Simulation summary

When Rh10SnPb (C2/m) is calculated with r²SCAN, the computed Eg is 0.0 eV.

When YNbSe4 (C2/c) (-1% biaxial strain in the (010) plane) is calculated with HSE, the computed Eg is 0.2 eV.

Experiment gives Si0.5Ge0.5 (alloy, amorphous) an optical gap of 1.43 eV (film, hydrogenated a-Si,Ge:H, about 50 at.% Ge, magnetron sputtered, Tauc plot). We ran GFN1-xTB (tight binding) on wurtzite SiGe ((0001) biaxial strain, ε = -1.2%) and found that its computed Eg is 0.4 eV.

We ran HSE on HgBr3 (C2) (remark: doubtful: it relaxed to a cell whose proportions differ from the given one's by over 8%) and found that its computed Eg is 3.2 eV.

We ran DSH on Mg₂ZrO₄ (Pbam, No. 55) and found that its computed Eg is 7.2 eV.

When FeNiCu2 (I-4m2) is calculated with HSE, the computed Eg is 0.0 eV.

Experiment gives unstrained Ni2B (I4/mcm) a band gap of 0 eV (metallic, no gap). When Ni₂B (I4/mcm, No. 140) (under uniaxial strain of +2.4% in the [001] direction, other dimensions fixed) is calculated with rev-vdW-DF2, the computed Eg is 0.0 eV.

Measurements on unstrained ZnO (P63mc) find a band gap of 3.37 eV (powder, 10 K, photoluminescence). When rock-salt ZnO (Fm-3m, No. 225) (under uniaxial strain of -1.5% in the [111] direction, other dimensions fixed) is calculated with HLE17, the computed Eg is 2.3 eV.

When Mo2CSi (P63/mmc) (on the lattice of Ti2CSi) is calculated with HSE, the computed Eg is 0.0 eV.

We ran TASK on YInCu2O4 (P-3m1) (1 + 1 superlattice) and found that its computed Eg is 1.5 eV.

When TiVCSi (P-3m1, No. 164) is calculated with HSE, the computed Eg is 0.0 eV.

We ran GW (G0W0@HSE06) on SiBr2Cl (C2/m) (at 1 GPa) and found that its computed Eg is 7.0 eV.